Calculated properties

At the DFT (r2SCAN) level, Mo3PtSe4Te4 [R3m] shows an average volume per atom of 23.9 Å^3/atom.
At the rVV10 level, MoWSe6 [Amm2] shows an average volume per atom of 25.6 Å^3/atom.
At the DFT (r2SCAN) level, hexagonal Sc$_{6}$CuTeSe [P-6, No. 174] shows an average volume per atom of 20.9 Å^3/atom.
According to PET-OMAD-S (machine-learned potential), orthorhombic PtAu [Pmmn, No. 59] has an average volume per atom of 16.0 Å^3/atom.
At the PET-MAD-S 1.6 (machine-learned potential) level, orthorhombic Zn$_{2}$InPN$_{4}$ [Pmn2$_{1}$, No. 31] shows an average volume per atom of 11.5 Å^3/atom.
At the DFT (r2SCAN) level, rhombohedral Mn$_{3}$Cr$_{5}$Fe$_{3}$Si$_{5}$ [R3m, No. 160] (remark: doubtful) shows an average volume per atom of 11.8 Å^3/atom.
At the r2SCAN+D3(BJ) level, orthorhombic Ga$_{5}$P$_{3}$Sb$_{2}$ [Imm2, No. 44] shows an average volume per atom of 23.0 Å^3/atom.
As measured, TiSi2 (Fddd) has a volume of 14.14 Å³/atom (diffraction). According to PET-OMat-S (machine-learned potential), monoclinic TiSi$_{2}$ [P2$_{1}$/m, No. 11] has an average volume per atom of 14.4 Å^3/atom.
According to DFT (PBEsol), triclinic Al$_{3}$Sc$_{6}$InGa$_{2}$N$_{12}$ [P-1, No. 2] has an average volume per atom of 10.3 Å^3/atom.
At the PET-OMat-S+D3(BJ) (machine-learned potential) level, Ca2Bi2TeSe3Br2 [Cm] shows an average volume per atom of 30.8 Å^3/atom.
At the r2SCAN+D3(BJ) level, monoclinic HfZrTa$_{2}$Se$_{8}$ [C2/m, No. 12] shows an average volume per atom of 23.5 Å^3/atom.
According to DFT (PBEsol), trigonal Ga$_{2}$PSb [P3m1, No. 156] has an average volume per atom of 24.2 Å^3/atom.
At the PET-MAD-S 1.6 (machine-learned potential) level, Cd2GePbAs4 [Fmm2] shows an average volume per atom of 27.5 Å^3/atom.
At the PET-OMat-S (machine-learned potential) level, monoclinic Fe$_{5}$Ni$_{3}$Ir$_{3}$Ga [C2, No. 5] shows an average volume per atom of 11.9 Å^3/atom.
According to DFT (r2SCAN), orthorhombic Ta$_{5}$VRhNi [Pmm2, No. 25] has an average volume per atom of 16.0 Å^3/atom.
When Sb2AsS2 (C2/m) is measured, the volume is 24.04 Å³/atom (diffraction). According to HSE06+D3, monoclinic Sb$_{2}$AsS$_{2}$ [C2/m, No. 12] has an average volume per atom of 24.0 Å^3/atom.
According to DFT (r2SCAN), hexagonal LuPtSn [P-62m, No. 189] has an average volume per atom of 20.8 Å^3/atom.
According to hybrid DFT (HSE06), orthorhombic BaPb$_{2}$ [Pnma, No. 62] has an average volume per atom of 38.7 Å^3/atom.
According to DFT (r2SCAN), monoclinic InGa$_{2}$BP$_{4}$ [Pm, No. 6] has an average volume per atom of 19.0 Å^3/atom.
According to DFT (r2SCAN), tetragonal RuPt [P4/mmm, No. 123] has an average volume per atom of 14.4 Å^3/atom.
At the DFT (r2SCAN) level, hexagonal SrZnGe [P-6m2, No. 187] shows an average volume per atom of 24.7 Å^3/atom.
According to DFT (r2SCAN), tetragonal LaIrAuGa$_{2}$ [P4/nmm, No. 129] has an average volume per atom of 19.9 Å^3/atom.
According to DFT (r2SCAN), monoclinic Ti$_{4}$Co$_{3}$Pd [C2/m, No. 12] (remark: doubtful) has an average volume per atom of 14.1 Å^3/atom.
According to DFT (PBEsol), monoclinic HfTiGe$_{4}$ [C2/m, No. 12] has an average volume per atom of 16.6 Å^3/atom.
According to r2SCAN+D3(BJ)-ATM, monoclinic Nb$_{2}$WMo$_{2}$S$_{10}$ [Cm, No. 8] has an average volume per atom of 18.6 Å^3/atom.
At the DFT (r2SCAN) level, monoclinic Ti$_{5}$Pt [P2/m, No. 10] shows an average volume per atom of 16.4 Å^3/atom.
According to DFT (PBEsol), Rh2Pd13 [P-1] has an average volume per atom of 14.4 Å^3/atom.
According to EAM (force field), tetragonal ZrTi$_{2}$Fe$_{2}$Cu [I4mm, No. 107] has an average volume per atom of 14.7 Å^3/atom.
According to DFT (PBEsol), orthorhombic LiCaSb [Pnma, No. 62] has an average volume per atom of 23.8 Å^3/atom.
At the DFT (r2SCAN) level, Cs2Rb2Na8AsP3 [Fmm2] shows an average volume per atom of 31.4 Å^3/atom.
According to DFT (r2SCAN), trigonal Hg$_{2}$ZnSTe$_{2}$ [P3m1, No. 156] has an average volume per atom of 29.9 Å^3/atom.
According to DFT (PBEsol), orthorhombic Zr$_{4}$Zn$_{6}$Al$_{3}$Sn$_{3}$ [Fmmm, No. 69] has an average volume per atom of 17.5 Å^3/atom.